| formula | symmetry | system | functional | remark | result | measured |
|---|---|---|---|---|---|---|
| trigonal HgCdSSe | P3m1 | - | HSEsol | - | volume per atom 26.5 Å³/atom | - |
| HfTa | Pm-3m | -2.25% biaxial strain in the (001) plane | HSE | - | volume per atom 20.4 Å³/atom | - |
| rhombohedral Al4In3P4As3 | R3m | under 6 GPa | HSE | - | computed direct band gap 1.909 eV | - |
| orthorhombic ordered Sn0.5Ge0.5O2 | Cmmm | -1.2% equibiaxial strain in (100) | sX-LDA | - | computed direct band gap 3.040 eV | - |
| monoclinic ordered W0.2Mo0.8 | C2/m | - | LDA | - | DOS within ~0.2 eV of EF 0.623 states/eV per atom | - |
| orthorhombic SNF3 | Pnma | under 4 GPa | HSE06+D3 | doubtful: two programs disagree under rev-vdW-DF2 | volume per atom 12.4 Å³/atom | - |
| triclinic Sb4O2S2TeSe | P-1 | ordered, space group P-1, 100% unlike pairs | PBEsol+D3(BJ) | - | computed energy gap 0.59 eV | - |
| CaSe2 | C2/c | - | MACE-MPA-0 (machine-learned potential) | doubtful | ΔHf -1.28 eV/atom | - |
| 2H-CuAlO2 | P63/mmc | +1.6% uniaxial strain along [11-20] | r²SCAN | - | volume per atom 10.0 Å³/atom | unstrained CuAlO2 (P63/mmc): volume 9.99 Å³/atom (diffraction) |
| hcp Ar | P63/mmc | - | LDA (VWN) | - | computed energy gap 8.12 eV | Ar (Fm-3m): band gap 14.2 eV (exciton series limit in absorption and reflection) |
| tetragonal AuCuSr4Sb2 | P4/mmm | - | optB88-vdW | - | bulk modulus 39 GPa | - |
| tetragonal Mn2VSi | P4/mmm | +1.5% equibiaxial strain in (001) | r²SCAN | doubtful | net spin moment 0.79 μ_B/atom | - |
| K2CuTlF6 | Fm-3m | - | MACE-MPA-0 (machine-learned potential) | - | volume per atom 17.0 Å³/atom | - |
| tetragonal Pt2Si | - | +2.4% equibiaxial strain in (100) | SCAN+rVV10 | - | DOS within ~0.2 eV of EF 0.240 states/eV per atom; average Fermi velocity 11.22 10⁵ m/s; strain energy 13.37 meV per atom; mean in-plane stress σ∥ (positive = tensile) 5.534 GPa | - |
| tetragonal Nb2BiKO6 | I-42m | - | LAK | - | volume per atom 13.3 Å³/atom | - |
| monoclinic IrRb4O4 | C2/m | - | r²SCAN | - | average of the 4 shortest interatomic distances from the Ir site 1.927 Å | - |
| tetragonal Be3Cd2Se5 | I-4m2 | - | MS0 | - | electron effective mass m* 0.19 m0 | - |
| trigonal ReLi4Cs2O6 | P-3m1 | - | GGA-PBEsol | - | ΔHf -1.72 eV/atom | - |
| triclinic Sn3Ba8GeP8 | P1 | -2.4% equibiaxial strain in (001) | HSE | - | computed direct band gap 0.820 eV | - |
| trigonal AlB2N2As | P3m1 | - | PET-MAD-S 1.6 (machine-learned potential) | - | bulk modulus 186 GPa | - |
| InSiS3 | P-31m | +2% uniaxial strain along [1-100] | TASK | - | computed energy gap 2.42 eV | - |
| rhombohedral SnGa6Pd8Ge | R3 | - | r²SCAN | - | DOS within ~0.4 eV of EF 0.204 states/eV per atom | - |
| orthorhombic NbTi2Sb | Ama2 | - | r²SCAN | - | volume per atom 17.9 Å³/atom | - |
| tetragonal Li2Ni9Fe | P4/mmm | - | r²SCAN | - | net spin moment 0.69 μ_B/atom | - |
| Sr6Pt2Au | P-31m | +2.4% biaxial strain in the (0001) plane, other dimensions held | MS-PBEl | - | computed energy gap 0.00 eV | - |
| monoclinic Ta5Zr3N6 | C2/m | - | AM05 | - | DOS within ~0.4 eV of EF 0.451 states/eV per atom | - |
| tetragonal Zn2AuEuGe | I4mm | - | r²SCAN | - | bulk modulus 80 GPa | - |
| C18H8N4O2 | C2/m | +1% uniaxial strain along [100] | r2SCAN+D3(BJ) | - | strain energy 0.028 meV per atom; uniaxial stress (tension positive) 0.113 GPa | - |
| trigonal Ga2Fe2O5 | P-3m1 | FM | vdW-DF-cx | - | DOS within ~0.4 eV of EF 0.407 states/eV per atom; spin polarisation in the vicinity of the Fermi level -88.64 %; maximum spin magnetic moment on a single atom 3.657 μB | - |
| orthorhombic AlWO4 | Cmmm | -0.75% equibiaxial strain in (001) | MACE-MPA-0 (machine-learned potential) | doubtful: it relaxed to a cell whose proportions differ from the given one's by over 8% | volume per atom 10.6 Å³/atom | unstrained AlWO4 (C2/m): volume 9.78 Å³/atom (diffraction) |
| Fe3Pt2Ni | C2/m | at 3 GPa | HSE | - | DOS within ~0.2 eV of EF 0.420 states/eV per atom; spin polarisation in the vicinity of the Fermi level -47.35 %; maximum spin magnetic moment on a single atom 3.446 μB | - |
| rhombohedral HfTi2CrN4 | R3m | under 6 GPa | r²SCAN | - | DOS within ~0.2 eV of EF 0.297 states/eV per atom; spin polarisation in the vicinity of the Fermi level -16.19 %; maximum spin magnetic moment on a single atom 2.562 μB | - |